Simulation summary

With r2SCAN+D3(BJ), we obtain for C8H20AsLiO4 in C2/c (at 3 GPa) an average volume per atom of 7.5 A^3/atom.

Calculations on TaWCo<sub>3</sub>Cu in R3m with HSE06 yield an average volume per atom of 13.1 A^3/atom.

With BEEF-vdW, we obtain for Sc<sub>4</sub>ZrS in C2/c an average volume per atom of 22.9 A^3/atom.

Calculations on ordered KLi<sub>2</sub>Sb<sub>0.5</sub>As<sub>0.5</sub> in Pmm2 (under biaxial strain of +1.5% in the (001) plane) with PBEsol yield an average volume per atom of 25.4 A^3/atom.

With PET-OMat-S (machine-learned potential), we obtain for Sr<sub>3</sub>GeH<sub>2</sub> in Cmcm an average volume per atom of 25.8 A^3/atom.

With LDA, we obtain for TiAuIn<sub>2</sub> in P4/mmm an average volume per atom of 18.2 A^3/atom.

Calculations on Ta<sub>5</sub>Mo<sub>3</sub> in P4/mmm with HSE06 yield an average volume per atom of 16.9 A^3/atom.

Calculations on CsAgAu2Se2 in C2/m (C2/m order with 67% unlike pairs) with r2SCAN yield an average volume per atom of 32.3 A^3/atom.

With PBEsol, we obtain for Hf<sub>2</sub>RhPd<sub>3</sub> in P4mm an average volume per atom of 16.4 A^3/atom.

Calculations on delta-vanadium mononitride (at a pressure of 4 GPa) with r2SCAN yield an average volume per atom of 8.6 A^3/atom. As measured, VN (Fm-3m) at ambient pressure has a volume of 8.82 Å³/atom (293 K, diffraction).

With EAM (force field), we obtain for Fe<sub>3</sub>Pt<sub>2</sub>PdNi<sub>6</sub> in Pmm2 an average volume per atom of 11.9 A^3/atom.

Calculations on Zr<sub>8</sub>Mo in I4/mmm with r2SCAN yield an average volume per atom of 22.2 A^3/atom.